Formula	Space group	System	Functional	Remark	Result	observed
CdSnPSb	R3m, #160	substitutional S impurity at the P site, on 1 of 7 sublattice sites	PET-OMat-S (machine-learned potential)	-	substitution energy E_sub -0.78 eV	-
KRbCrF6	F-43m, #216	-	PBE+U	doubtful	average DOS within approximately ±0.4 eV of the Fermi level 0.422 states/eV per atom; spin polarisation near the Fermi level 100 %	-
Cu2WS4 (copper tungsten sulfide)	P-42m, #111	atomically thin sheet, 1-layer	r²SCAN+D3(BJ)	-	formation energy per atom -0.49 eV atom⁻¹	-
Ti2PbBiO6	R3	-	r2SCAN meta-GGA	-	average DOS within approximately ±0.2 eV of the Fermi level 0.328 states/eV per atom	-
rock-salt rubidium bromide	-	(110) surface, slab thickness = 7.4 Å	DFT (PBE)	-	surface energy γ 0.20 J m⁻²	-
PtPdSi	C2/m, #12	substitutional Zn impurity at the Pd site, on 1 of 8 sublattice sites	LAK	-	average DOS within approximately ±0.4 eV of the Fermi level 0.417 states/eV per atom	-
Cd2SeTe	P3m1, #156	(11-20) surface, slab thickness = 8.9 Å	DFT (PBEsol)	-	EA 4.07 eV	-
Ge7Si	P3m1, #156	neutral F interstitial defect, supercell of 32 atoms, under silicon-rich conditions	PET-MAD-S 1.6 (machine-learned potential)	-	ΔEf -2.20 eV	-
FeOCl-type zirconium nitride bromide	-	atomically thin sheet, 2L	MACE-MPA-0+D3(BJ) (machine-learned potential)	-	cleavage energy Ecl 0.22 J m⁻²	-
Co3B (tricobalt boride)	Pnma, #62	-	r2SCAN meta-GGA	-	average DOS within approximately ±0.4 eV of the Fermi level 0.805 states/eV per atom; spin polarisation near the Fermi level -63.29 %; largest atomic spin magnetic moment 1.481 Bohr magnetons	ordered moment = 1.116 μB (for Co, saturation magnetization)
LiI (lithium iodide)	Fm-3m, #225	(110) surface, slab thickness = 10.5 Å	HSE06@PBE	-	valence band maximum below the vacuum level 6.28 eV	LiI (Fm-3m): ionisation energy = 7.3 eV (photoemission threshold)
PdNiGeSi	Pmn21, #31	(010) surface, slab thickness = 5.5 Å	DFT-LDA	-	work function φ 4.97 eV	-